Computed values

Tl₃BiF₆ [P2₁/c], wavelength: 193 by HSE06 with independent particles => HSE06 absorption coefficient at 193 nm 55.74 per μm, electronic dielectric constant ε_∞ (HSE06, IPA) 3.27, constringence from HSE06 hybrid-functional bands 24.5
3R-AgScO₂, wavelength: 193 by HSE06 with independent particles => HSE06 absorption coefficient at 193 nm 59.75 per μm, electronic dielectric constant ε_∞ (HSE06, IPA) 4.54, constringence from HSE06 hybrid-functional bands 18.6
Hf₂IrCuGe₂ [I-42d], wavelength: 193 by HSE06 with independent particles => HSE06 absorption coefficient at 193 nm 155.29 per μm, electronic dielectric constant ε_∞ (HSE06, IPA) 16.49
CaYFeO₄ [Cmc2₁], wavelength: 193 by HSE06 with independent particles => HSE06 absorption coefficient at 193 nm 51.21 per μm, electronic dielectric constant ε_∞ (HSE06, IPA) 3.99, constringence from HSE06 hybrid-functional bands 25.9
TeO₂ [Fm-3m], wavelength: 193 by HSE06 with independent particles => HSE06 absorption coefficient at 193 nm 143.84 per μm, electronic dielectric constant ε_∞ (HSE06, IPA) 7.46; vs expt.: TeO2 (alpha, tetragonal paratellurite, P41212): electronic permittivity 5.38 (single crystal, along c, 300 K, FT-IR reflectance)
Li3LuAt6 [C2/m], wavelength: 193 by HSE06 with independent particles => HSE06 absorption coefficient at 193 nm 100.29 per μm, electronic dielectric constant ε_∞ (HSE06, IPA) 4.78, constringence from HSE06 hybrid-functional bands 15.3
IrAlSi6 [R-3], wavelength: 193 by HSE06 with independent particles => HSE06 absorption coefficient at 193 nm 190.20 per μm, electronic dielectric constant ε_∞ (HSE06, IPA) 18.93
TlMnBr3 [Cmcm], wavelength: 193 by HSE06 with independent particles => HSE06 absorption coefficient at 193 nm 100.30 per μm, electronic dielectric constant ε_∞ (HSE06, IPA) 4.42, constringence from HSE06 hybrid-functional bands 20.8
Bi₂SnS₄ [Pnma], wavelength: 193 by HSE06 with independent particles => HSE06 absorption coefficient at 193 nm 144.59 per μm, electronic dielectric constant ε_∞ (HSE06, IPA) 10.64
LuSb₃O₆ [Pc], wavelength: 193 by HSE06 with independent particles => HSE06 absorption coefficient at 193 nm 70.45 per μm, electronic dielectric constant ε_∞ (HSE06, IPA) 4.80, constringence from HSE06 hybrid-functional bands 18.9